NaRu₄O₈ (sodium ruthenium oxide) [I4/m] was studied in GGA-PBEsol, where its phonon-limited resistivity at 300 K along the best direction equals 92.07 μΩ cm, its ratio of the highest to the lowest resistivity by direction equals 5.14, its phonon-limited resistivity at 77 K by Ziman's formula equals 26.30 μΩ cm, its rise of the phonon-limited resistivity with temperature at 300 K equals 0.399 % per K, its Drude lifetime of the electrons at 300 K equals 8.6 fs and its plasma energy in PBEsol equals 1.69 eV.
aluminum bromide (AlBr₃) [P2₁/c] was studied in r2SCAN+D4, where its volume equals 33 Å³/atom. In the lab, it shows a volume of 33.86 Å³/atom (diffraction).
Hg₃CoO₂F₆ [R3̄m] was studied in r2SCAN+rVV10, where its volume equals 13 Å³/atom.
Within GGA-PBE, Ba₂Sc₄Ac₂O₁₁ (barium scandium actinium oxide) [Pmmm] is found to have an energy of formation of -3.3 eV/atom.
Within GGA-PBE, TiMnCo4Si2 [P4/mmm] is found to have a volume of 12 Å³/atom.
LaAu2Sn [Fm-3m] was studied in r²SCAN, where its shear modulus equals 15.2 GPa and its Young's modulus equals 43 GPa.
Within r2SCAN+rVV10, RbAuTe (rubidium gold telluride) [Cmcm] is found to have a density of 6.17 g/cm³, an energy above competing phases of 34 meV/atom and a cohesive energy of 3.09 eV/atom.
CPNF2 [Pmn21] was studied in r2SCAN+D4, where its net moment equals 0.0 μB/atom.
Mg₃Pt₄Zn intermetallic [P4/mmm] was studied in GGA-PBEsol, where its volume equals 15 Å³/atom.
Within vdW-DF3-opt2, β-mercuric iodide is found to have a theoretical band gap of 1.6 eV. In the lab, it shows a band gap of 2.39 eV (β).
LuBiF₆ (lutetium bismuth fluoride) [P312] was studied in HSE, where its net moment equals 0.0 μB/atom.
gadolinium sesquichloride (Gd₂Cl₃) [C2/m] was studied in r²SCAN, where its largest atomic moment equals 7.19 μB, its magnetisation equals 0.00 T and its lead of parallel spins over the best other order equals -65 meV per magnetic atom. Experimentally, Gd2Cl3 (phase not stated) has an ordered moment of 5.5 μB (single crystal, for Gd, Gd1 site (octahedra bases), not saturated at 14.5 K, neutron diffraction).
Within r2SCAN+U, LiNiCoO4 [P4122] is found to have a volume of 9 Å³/atom.
Within r²SCAN, Y₂MgAl₃ intermetallic [R3̄m] is found to have a density of 3.67 g/cm³, an energy above competing phases of 24 meV/atom, a cohesive energy of 3.90 eV/atom and a states at Fermi level of 0.60 per eV per atom.
InVCl3 [P63/mmc] was studied in r2SCAN+rVV10, where its theoretical band gap equals 2.0 eV.
Within r²SCAN, LiNpN2 [I41/amd] is found to have a volume of 13 Å³/atom.